When SnO2 (P42/mnm) is measured, the static permittivity is 14 (cassiterite, natural mineral grains). tetragonal rutile tin(IV) oxide was studied in revPBE, where its static dielectric constant equals 13.3. When BP (F-43m) is measured, the static permittivity is 11 (cubic, 298 K). Within r²SCAN+rVV10, cubic boron monophosphide is found to have a static dielectric constant of 8.8. Experimentally, BaSi2O5 (Pnma) has a static permittivity of 6.7 (polycrystal, 92% dense, Hakki-Coleman resonator). barium disilicate in Pnma was studied in r²SCAN+rVV10, where its static dielectric constant equals 7.4. Measurements on NdScO3 (Pnma) find a static permittivity of 27 (perovskite, polycrystal). Within r²SCAN+D4, NdScO3 in Pnma is found to have a static dielectric constant of 23.4. When La2MgTiO6 (P21/c) is measured, the static permittivity is 27.6 (complex perovskite, at microwave frequency). lanthanum magnesium titanate in P21/c was studied in r²SCAN+D3, where its static dielectric constant equals 30.8. Experiment gives RbMnF3 (Pm-3m) a static permittivity of 9.02 (300 K, from infrared reflection analysis, infrared reflectivity). perovskite RbMnF3 in Pm-3m was studied in DFT-HSE06, where its static dielectric constant equals 8.6. Experiment gives GdScO3 (Pnma) a static permittivity of 23.8 (capacitance at room temperature). perovskite gadolinium scandium oxide was studied in PBE0, where its static dielectric constant equals 25.3. When BaGa2Ge2O8 (P21/c) is measured, the static permittivity is 7 (P21/a, ceramic, at ~13 GHz, 98% dense). BaGa2Ge2O8 in P21/c was studied in r²SCAN+rVV10, where its static dielectric constant equals 7.1. barium manganese trioxide in P63mc was studied in BLYP, where its static dielectric constant equals 24.9. Measurements on LiMgPO4 (Pnma) find a static permittivity of 6.4 (ceramic, microwave, sintered at 950 C for 2 h). olivine-type lithium magnesium orthophosphate was studied in BLYP, where its static dielectric constant equals 9.0. As measured, NaBrO3 (P213) has a static permittivity of 5.96 (NaClO3 structure, single crystal, 298 K). Within BLYP, sodium bromate in P213 is found to have a static dielectric constant of 6.6. When LiCl (Fm-3m) is measured, the static permittivity is 10.83 (4.2 K). Within HSE06+D3, B1 lithium chloride is found to have a static dielectric constant of 10.4. Experimentally, BaF2 (Fm-3m) has a static permittivity of 7.32 (292 K, 500 Hz to 100 GHz). Within RPBE, cubic barium difluoride in Fm-3m is found to have a static dielectric constant of 10.8. As measured, MgO (Fm-3m) has a static permittivity of 9.8 (bulk). MgO in Fm-3m was studied in revPBE, where its static dielectric constant equals 11.8. In the lab, NaIO4 (I41/a) shows a static permittivity of 6.3 (scheelite structure, polycrystal, 298 K). Within DFT-PBE, scheelite-type NaIO4 in I41/a is found to have a static dielectric constant of 9.5. When LaGaO3 (Pnma) is measured, the static permittivity is 25 (orthorhombic, at 1 MHz). Within r²SCAN+D3, orthorhombic lanthanum gallium oxide in Pnma is found to have a static dielectric constant of 26.2. Experimentally, BeAl2O4 (Pnma) has a static permittivity of 8.93 (chrysoberyl). olivine-type beryllium aluminium oxide was studied in r²SCAN+D4, where its static dielectric constant equals 8.7. Measurements on MnNb2O6 (Pbcn) find a static permittivity of 20.9 (ceramic, at 6.8 GHz). manganese(II) niobate in Pbcn was studied in HSEsol, where its static dielectric constant equals 22.0. Experiment gives Ca4GdO(BO3)3 (Cm) a static permittivity of 10.4 (along c, free permittivity ε33). Within HSE06+D3, Ca4GdO(BO3)3 in Cm is found to have a static dielectric constant of 9.9. When LiBr (Fm-3m) is measured, the static permittivity is 13.25 (tabulated). rock-salt LiBr in Fm-3m was studied in r²SCAN+rVV10, where its static dielectric constant equals 12.4. As measured, Sb2Te3 (R-3m) has a static permittivity of 36.5 (trigonal, along c). Within RPBE, rhombohedral diantimony tritelluride (remark: it relaxed far from the starting structure) is found to have a static dielectric constant of 87.0. In the lab, La2Ti2O7 (P21) shows a static permittivity of 46 (perovskite layer, ceramic, 298 K, textured, free permittivity, approximate). Within r²SCAN0, monoclinic lanthanum dititanate is found to have a static dielectric constant of 52.8. holmium ferrite in Pnma was studied in DFT-PBEsol, where its static dielectric constant equals 56.8. Experiment gives TlBr (Pm-3m) a static permittivity of 29.8 (table mostly at 300 K). B2 thallium monobromide was studied in r²SCAN+D4, where its static dielectric constant equals 54.3. In the lab, MgTiO3 (R-3) shows a static permittivity of 17 (ceramic, at 1 MHz). Within RPBE, ilmenite-type magnesium titanium trioxide is found to have a static dielectric constant of 21.4. Measurements on Ca(Al0.5Ta0.5)O3 (alloy, perovskite, P21/c) find a static permittivity of 20 (ceramic, microwave frequency). Ca2AlTaO6 in P21/c was studied in DFT-PBE, where its static dielectric constant equals 24.2. Experiment gives Ca2ZnSi2O7 (P-421m) a static permittivity of 11 (polycrystal, microwave measurement). melilite-type Ca2ZnSi2O7 was studied in DFT-HSE06, where its static dielectric constant equals 11.7. When CuBr (F-43m) is measured, the static permittivity is 8 (zincblende, at 3 MHz). Within HSE06+D3, gamma-CuBr in F-43m is found to have a static dielectric constant of 5.9. When Ca1 O5 Te2 (phase not stated) is measured, the static permittivity is 19.3 (ceramic, at 10 GHz). Within PBE0, Ca1 O5 Te2 in P21/c is found to have a static dielectric constant of 12.1. In the lab, PbHfO3 (Pbam) shows a static permittivity of 390 (300 K, at 100 kHz). PbHfO3 in Pbam was studied in DFT (LDA), where its static dielectric constant equals 82.2. In experiments on RbI (Fm-3m), the static permittivity is 4.9. rock-salt rubidium iodide was studied in HSEsol, where its static dielectric constant equals 5.1. chalcopyrite zinc silicon diarsenide was studied in PBE+D3, where its static dielectric constant equals 14.2.